Formula	Space group	System	Theory	Remark	Volume [Å^3/atom]	expt.
InCu3O2	R-3m	at 10 GPa	r2SCAN	-	14	-
zinc-blende BP	F-43m	-	PBEsol	-	12	volume 11.77 Å³/atom (diffraction)
copper aluminium diselenide (CuAlSe$_2$)	R$\bar{3}$m	-	PBEsol	-	22	CuAlSe2 (I-42d): volume 21.54 Å³/atom (diffraction)
Tl$_2$Ga$_2$SeTe$_3$	Fmm2	ε_[100] = -0.75%, uniaxial	PBEsol	-	28	-
Mg$_3$NiC$_4$	Immm	-	PBEsol	-	11	-
Cs$_2$CuNbSe$_4$	Fddd	-	PBEsol	-	33	volume 33.39 Å³/atom (293 K, diffraction)
InCuS	Pma2	-	r2SCAN+rVV10	doubtful: it relaxed to a cell whose proportions differ from the given one's by over 8%	22	-
Y2In5N7	R-3m	-	LDA	-	13	-
Ta$_4$NbC$_5$	R$\bar{3}$m	-1% (0001) biaxial strain	PBE	-	11	-
Ru2Ni2SiGe	P3m1	at 2.5 GPa	MACE-MPA-0 (machine-learned potential)	-	12	-
Mg$_2$CdZnTe$_4$	Pm	Pm site ordering, fraction of unlike pairs = 62%	PBE	-	34	-
Hf$_2$VCN$_2$	Imm2	-	PET-OMAD-S (machine-learned potential)	not the ground state	11	-
BiNiO$_2$S	Pmm2	-	rev-vdW-DF2	-	14	-
VN	P4/nmm	at 8 GPa	GFN1-xTB (tight binding)	doubtful	8	VN (Fm-3m) at ambient pressure: volume 8.77 Å³/atom (diffraction)
In$_7$GaN$_8$	P3m1	-	PBEsol	-	15	-
LiAsSe$_2$	P4/mmm	-	PBEsol	-	19	LiAsSe2 (Cc): volume 21.74 Å³/atom (100 K, diffraction)